Calculated properties

* tetragonal GaInB2As4 (P4/mmm, tetragonal): DFT-r2SCAN mean atomic volume 17.4 Å³/atom
* GeBi2Te4, sheet, +1.5% biaxial strain in its plane: MS2 (remark: doubtful) E_vac − E_CBM 4.58 eV
* orthorhombic Cd4PTe2Br (Pmm2, orthorhombic), +1.6% strain applied along the [100] axis: GLLB-SC average electron effective mass 0.11 m0
* K2TaNbO6 (P4/mmm), +2.4% shear strain between [100] and [001]: DFT-PBEsol (remark: without LO-TO splitting) highest Γ-point phonon frequency 819 cm⁻¹
* Sn4Ge9Si3 (P3m1): PET-OMAD-S (machine-learned potential) (remark: without LO-TO splitting) highest Γ-point phonon frequency 367 cm⁻¹
* tetragonal Pb2FeNbO6 (P4/mmm, tetragonal): DFT-PBEsol ΔH_f -1.77 eV atom⁻¹
* rocksalt SrSe (Fm-3m, cubic), -2.4% strain applied along the [001] axis: DFT-PBEsol density 4.739 g/cc, mean nearest-neighbour distance 3.023 Å, shortest Sr–neighbor distance in the first coordination shell 3.023 Å, largest Sr–ligand distance in the first coordination shell 3.107 Å, mean ε_trans 0.299 %; vs experiment: unstrained SrSe (Fm-3m): density 4.54 g/cm³
* monoclinic SnPt2WS8 (Cm, monoclinic): rVV10 average distance from the W site to its 6 nearest neighbors 2.460 Å
* Ta2Mo2CN3 (P4/mmm), at 8 GPa: DFT (LDA) D(E) averaged from about 0.2 eV below to about 0.2 eV above E_F 0.611 states/eV per atom
* PtNiGe (P63/mmc): PET-OMat-S (machine-learned potential) single-crystal elastic constant C11 167.8 GPa, single-crystal elastic constant C12 299.2 GPa, single-crystal elastic constant C13 112.8 GPa, single-crystal elastic constant C33 208.9 GPa, single-crystal elastic constant C44 17.42 GPa
* TaCu2Al (P4mm): PET-OMat-S (machine-learned potential) softest optical mode frequency at q = 0 (negative if unstable) 118.7 cm⁻¹
* ZrCu (Pm-3m): DFT-PBEsol (remark: doubtful) magnetization M 0.00 μ_B/atom
* rhombohedral Ag4As4Se7S (R3m, rhombohedral): DFT-PBEsol ΔH_f -0.09 eV atom⁻¹
* Cd2Zn2PbGeO8 (Pmm2), +1.5% shear strain between [100] and [010]: PET-OMAD-S (machine-learned potential) strain energy per atom 0.343 meV per atom, shearing stress 0.565 GPa
* hexagonal ordered Si0.5Ge0.5 (P63mc, hexagonal), -4.5% isotropic strain within the (11-20) plane: GFN1-xTB (tight binding) (remark: without LO-TO splitting) highest Γ-point phonon frequency 460 cm⁻¹; vs experiment: Si0.5Ge0.5 (diamond-type random alloy, Fd-3m): highest zone-centre phonon 490 cm⁻¹ (film, 300 K, Raman scattering)
* zincblende MgTe: PBE+D3(BJ) ΔH_f -0.80 eV atom⁻¹; vs experiment: MgTe (wurtzite, P63mc): formation enthalpy -209.3 kJ/mol (298 K)